First-principles data

compound & symmetry & case & functional & remark & result & lab value \\
\hline
hydroxylated hexagonal La₂O₃(0001) slab with a surface OH concentration of 10.0 nm⁻² & - & inhibitor layer of (dimethylamino)trimethylsilane (bound by SiMe3(NMe2) + H* → SiC3H9* + C2H7N), lateral cell area: 1.20 nm² & r²SCAN+rVV10 & this method missed its lab check on layers' densities and losses; the slab has a lower form; this layer may not form & differential reaction energy per molecule between coverages of 0 and 0.8 nm⁻² -1.13 eV; differential reaction energy per molecule between coverages of 0.8 and 1.7 nm⁻² -1.17 eV; differential reaction energy per molecule between coverages of 1.7 and 2.5 nm⁻² -1.23 eV; differential reaction energy per molecule between coverages of 2.5 and 3.3 nm⁻² 0.05 eV & - \\
Hf₀.₅Zr₀.₅O₂:Gd (6.25 cat%) in the monoclinic P21/c phase with compensating V_O on 1.56% of sites & - & εxx = εyy = +1% referred to the polar phase's (001) plane, this phase's own lowest-energy orientation, one SQS realization, Hf₁₅Zr₁₅Gd₂O₆₃ & r²SCAN+rVV10 & - & mean BEC of Gd 3.95 e; mean BEC of Hf 5.13 e; mean BEC of Zr 5.22 e; mean BEC of O -2.59 e & - \\
SnTiSb & Fddd & lattice constants ordered as a < b < c & DFT (r2SCAN) & - & a 5.480 Å; b 9.793 Å; length of lattice vector c 19.517 Å & a = 5.489, b = 9.845, c = 19.151 Å (diffraction, on the paper's own axes) \\
H-terminated Si(100)-(2×1) (one H per dimer atom) & - & band of the Si-H stretch of SiH bonded to three Si (one mode per cell) at the reacting site after the step Si-H* + MoO2Cl2 → Si-MoO2Cl* + HCl, lateral cell size 1.2 nm² & rev-vdW-DF2 & not checked against measurements; the product may have lower forms & absolute IR intensity A per cell (E-field perpendicular to the surface) 6.8 km/mol & - \\
isolated slab with 3 metal-atom layers built from bulk antipolar Pbca Hf₀.₅Zr₀.₅O₂ in the (100) orientation & - & clean slab, Hf and Zr on alternating planes, indexed to a 10.0 × 5.2 × 5.1 Å bulk cell & r²SCAN+rVV10 & not checked against measurements; it may have no barrier to the lower form; only metastable; the k-mesh can miss a band edge & ionization energy of the surface with the higher vacuum level 7.34 eV; surface ionization potential on the side where the vacuum level lies lower 7.13 eV; χ (face with higher E_vac) 3.44 eV; depth of the conduction band minimum below the lower of the two surface vacuum levels 3.23 eV; theoretical bandgap (counting any surface states) 3.90 eV & - \\
a-In–Ga–Zn–O with cation ratio In:Ga:Zn = 1:1:4 & - & Zn atom (bonded to 4 O; 3.59 Å from the defect) at interstitial H (charge +1; as a hydroxyl; nearest metals Zn at 2.5 Å, Zn at 2.5 Å, Zn at 2.6 Å, Zn at 2.7 Å and Ga at 3.2 Å) & LAK on r²SCAN geometries & such values missed their lab check; a learned potential made the glass; the sign means little, as η is near 1 & QCC C_Q for Zn-67 14.3 MHz & - \\
CH₂NH* → CH₂N* + H* step on ruthenium/silicon-terminated CsCl-type RuSi(110) & - & - & harmonic transition-state theory on optB88-vdW//rev-vdW-DF2 & the same calculation in rev-vdW-DF2 missed its lab check on barriers & base-10 logarithm of the forward reaction rate constant in s⁻¹ at 200 °C 5.3; base-10 logarithm of the forward reaction rate constant in s⁻¹ at 300 °C 6.7; base-10 logarithm of the forward reaction rate constant in s⁻¹ at 400 °C 7.7; 300 °C reverse rate constant per site at unit coverages, log10(k/s⁻¹) 2.3; log10 of the reactive sticking coefficient at 300 °C -1.5 & - \\
amorphous oxide of In and Zn in the atomic ratio 1:1 & - & Zn atom (bonded to 4 O; 2.64 Å from the defect) at interstitial H (charge -1; as H on metal; nearest metals Zn at 1.6 Å, In at 2.1 Å, In at 2.3 Å, Zn at 2.6 Å and Zn at 3.1 Å) & HSE06 on r²SCAN geometries & such values missed their lab check; a learned potential made the glass; usually not the lowest form at this charge; includes a lasting rearrangement of the glass & QCC C_Q for Zn-67 18.3 MHz & - \\
alpha-quartz silica & - & H in an interstitial position neighboring F at the O position, charge +1, spin 1/2, about C1 symmetry, nucleus: F with 2 Si at 1.73 to 1.79 Å, part of the defect, 3.77 Å from the atom with the most spin & r²SCAN on HSE06 geometries & this charge is never the stable one; in a test radical the isotropic part was over 25% off the all-electron value & isotropic ¹⁹F hyperfine coupling constant 4.45 MHz; b(¹⁹F) in A∥ = a + 2b 1.34 MHz & - \\
reaction Ru(Me-amd)2(CO)* → Ru(Me-amd)2* + CO* on Ru(10-15) & - & Me-amd: N,N'-dimethylacetamidinate & r²SCAN+rVV10//rev-vdW-DF2 & this method puts whole depositions too far uphill & reaction energy for separately adsorbed reactants and products -0.45 eV & - \\
clean NiSi(010) (Pnma setting, b the shortest axis) & - & C atom (bonded to H and 2 C, and to Si of the surface; one of 2 alike) of intact adsorbed NiCp2, coverage = 0.89/nm2 & PBEsol ΔSCF on r²SCAN+rVV10 geometries & its lab check passed, but had no case like this; the thin slab distorts; the surface is metastable, as it has a lower form; partly dissociated, with a bond stretched by over 18% & C 1s core-level binding energy (CLBE, Fermi-level reference, aligned to one measured peak) 284.07 eV & - \\
near-interface Si dangling bond (two Si neighbors and one O neighbor) in the HfO₂/nitrided SiO₂ gate stack on Si(001) & - & 0.4 Å into the Si from interface 4, the lower (001) face of Si against SiO2, total charge 0, reaction: Si• + H2 → Si-H + H & RPBE & one path at one site in one model; the released atom ends up bonded, not free; the same calculation in HSE06 missed its lab check & EIS relative to neutral DB + H₂(g) 0.10 eV; energy of the separated products relative to the separated reactants 1.09 eV & - \\
a-In–Ga–Zn–O with cation ratio In:Ga:Zn = 5:1:6 & - & O atom (bonded to 3 In and 1 Ga at 1.93 to 2.35 Å), quenched, defect-free, sample ID 4 & LAK on r²SCAN geometries & such values missed their lab check; a learned potential made the glass & ¹⁷O C_Q -2.13 MHz & - \\
reaction Pt(CH3)3(Cp)* → Pt(CH3)2(Cp)* + CH3* on Si-terminated PtSi(011) (axes b < a < c) & - & - & RPBE//rev-vdW-DF2 & this method puts whole depositions too far uphill & reaction energy for separately adsorbed reactants and products -2.26 eV & - \\
Sr₅Ti₄O₁₃ in the Ruddlesden-Popper structure & - & (001) film at -1% biaxial strain, space group Ccce, the ideal Ruddlesden-Popper cell's axes a ≤ b, single domain at 0 K and fixed strain & DFT-LDA & the same calculation in r2SCAN+rVV10 missed its lab check & lowest principal static k-value 51.8; intermediate principal static relative permittivity 117; static relative permittivity εr (maximum principal value) 121 & - \\
a-In–Ga–Zn–O with cation ratio In:Ga:Zn = 1:1:2 & - & In atom (neighbours O at 2.07, 2.14, 2.18, 2.22, 2.31 and 2.32 Å; nearest metal Zn at 2.99 Å; 4.77 Å from the defect) at an O vacancy holding one H (charge 0; as H on metal; the missing O was bonded to 2 In and 2 Zn; nearest metals In at 1.9 Å, Zn at 2.0 Å, Zn at 2.2 Å, In at 2.7 Å and Zn at 3.5 Å) & DFT (r2SCAN) & a learned potential made the glass; this form is never the stable one in HSE06 & Ns↑ − Ns↓ in the atom's PAW sphere 0.002 electrons; atomic p spin population (PAW sphere) 0.000 electrons; net spin of d character in the atom's projector augmented-wave sphere 0.000 electrons & - \\
polar orthorhombic (Pca21) ZrO2 with N on 6.25% of the anion sites and compensating vacancies on 3.12% of the O sites & - & stress-free, Zr32O58N4 cell, single domain, axis 1 the long one and 3 along the polarization as counted from fluorite & hybrid DFT (HSE06) & not checked against measurements; the polar phase is strongly distorted; a more distorted form of the stress-free polar phase is lower & d33 0.5 pm/V; d31 -1.6 pm/V; d32 -1.6 pm/V; d15 0.7 pm/V; d24 12.5 pm/V; substrate-clamped piezoelectric response d33,f along c -0.42 pm/V & - \\
niobium & Im3̄m & pure shear stress on the (110) plane in the [11̄1] direction & DFT (r2SCAN) & - & true shear stress at a shear strain of 1.4% 0.27 GPa & - \\
low-density a-InGaZnO₄ (ρ = 5.53 g/cm³) & - & O atom (bonded to 1 In and 3 Zn; 2.75 Å from the defect) at interstitial H (charge -1; as H on metal; nearest metals Zn at 1.6 Å, Zn at 1.7 Å, Zn at 2.9 Å, Zn at 3.1 Å and In at 3.3 Å) & DFT (r2SCAN) & not checked against measurements; a learned potential made the glass; usually not the lowest form at this charge; without the cell's charged background, about 0.2 eV higher per unit of positive charge; with the core hole its sign may differ & initial-state O 1s core-level binding energy shift relative to the O average in the defect-free film 0.24 eV; initial-state O 1s core-level shift (CLS) from the same atom's binding energy in the pristine structure -0.12 eV & - \\
gas-phase reaction Ge(NMe2)(OH)3 → Ge(OH)3 + NMe2 & - & - & CCSD(T)//PBE0-D3(BJ) & not checked against measurements & BDE at 298 K 333.2 kJ/mol & - \\
gas-phase ligand exchange CuI + SiH3N(CH3)2 → Cu(N(CH3)2) + SiH3I & - & - & r²SCAN-D4//ωB97X-D3(BJ) & not checked against measurements & enthalpy of reaction at 298 K 139.8 kJ/mol & - \\
He–Co pair (neutral atoms, isolated) & - & lowest state found, V(r)/(Z_1Z_2e²/4πε_0r) & scalar-relativistic r²SCAN & not checked against measurements & screening function φ(0.05 Å) 0.689; screening function φ(0.07 Å) 0.609; screening function φ(0.1 Å) 0.512; screening function φ(0.125 Å) 0.450; screening function φ(0.15 Å) 0.399; screening function φ(0.2 Å) 0.313 & - \\
amorphous Al₂O₃ bearing 7.2 fluorine atoms per square nanometer & - & surface Al atom (bonded to 2 O and F, and to C of the adsorbate; 0.9 Å below the adsorbate-free surface's top heavy atom) beside reacted AlMe3 (split into C2H6Al (on F) and CH3 (on Al)), coverage = 0.90/nm2 & r²SCAN ΔSCF on r²SCAN+rVV10 geometries & its lab check passed, but had no case like this; one small patch, and a learned potential made the glass; the surface is metastable, as it has a lower form; its calibration, in a metal, may not carry over; other products may be lower & Al 2p3/2 BE (vs. E_vac of the adsorbate-free surface, one-point calibration to experiment) 80.72 eV & - \\
amorphous Ta₂O₅ with 4.7×10¹⁴ OH/cm² & - & reaction Hf(OiPr)4 → Hf(OiPr)3* + OiPr* (Hf(OiPr)4 = tetraisopropoxohafnium), lateral cell area: 1.27 nm² & HSE06-D3(BJ)//r²SCAN+rVV10 & r2SCAN+rVV10 missed its lab check on barriers; crowded by its periodic images; one patch of a glass that a learned potential made; the adsorbed molecule has a nearly broken bond; the saddle may be that of another motion; the slab has a lower form & activation barrier from the adsorbed state 0.84 eV & - \\